Simulation summary

[r2SCAN+rVV10] La2 Na1 Se3 in P-3m1: formation enthalpy = -2.09 eV/atom
[r²SCAN] nickel germanide (NiGe) in P4/nmm: average volume per atom = 13.0 Å3/atom; vs measured: NiGe (Pnma): volume = 13.40 Å³/atom (diffraction)
[r2SCAN+U] Mg8 O16 V5 in P1 (remark: the magnetic order is undecided): largest atomic magnetic moment = 1.50 μB, net magnetization = 0.00 T, E(lowest non-FM order) − E(FM) = -27 meV per magnetic atom
[HSE06] Ba4 Hf1 O6 in R-3c: formation enthalpy = -2.93 eV/atom
[DD-RSH-CAM with spin-orbit coupling] YZnPO in R-3m: calculated energy by which the lowest direct gap exceeds the band gap with the DD-RSH-CAM functional = 0.05 eV
[HSE06] Al1 Cd1 Sb1 Se1 in R3m: valence band complexity factor Nv*K* from HSE06 = 1.5, HSE06 hole effective mass along the lightest direction = 0.20 mₑ, HSE06 hole effective mass along the heaviest direction = 2.02 mₑ, minimum vertical separation between the two highest valence bands near the VBM (HSE06) = 0.29 eV, assured valence-band Fermi surface complexity factor Nv*K* from HSE06 = 1.5, assured valence-band density of states effective mass at the HSE06 level = 0.37 mₑ
[r²SCAN] Mn1 Si1 Zr1 in Pnma: average energy of a set of vacancies = 2.72 eV
[RPBE] AgCuZnSiTe4 in I-4, (110) surface: DFT (RPBE) adsorption energy for H* = 0.48 eV
[GW (G0W0@HSE06)] Ag1 As2 In3 Se2 in P-4m2, start: HSE06: calculated bandgap energy = 0.59 eV
[r2SCAN+rVV10] chalcopyrite lithium indium telluride: average volume per atom = 32.7 Å3/atom
[r²SCAN] Ge2 Pd5 in C2/c, hydrogen interstitial defect (H_i): binding energy (BE) of one additional H atom = -0.09 eV, ΔV on adding one H atom = 3.2 Å3, M_tot(host cell + one H atom) − M_tot(host cell) = 0.00 μB
[r2SCAN+rVV10] CaNdBi in I4/mmm: ΔE for the lowest-energy site swap of two unlike atoms = 0.31 eV
[r²SCAN] In3 N2 Y9 in P-3m1, neutral nitrogen vacancy (V_N): change in total supercell magnetisation on introducing a vacancy = 1.29 μB
[r²SCAN] Mo1 S3 Ti1 in P21/m, (10-1) surface: electron work function = 4.68 eV
[r²SCAN] Pd5 Sc4 Sr1 in P4/mmm: K0 = 96 GPa
[r2SCAN+U] ferrous pyrophosphate (Fe2P2O7) in P21/c: Gibbs free energy of OH adsorption = 0.78 eV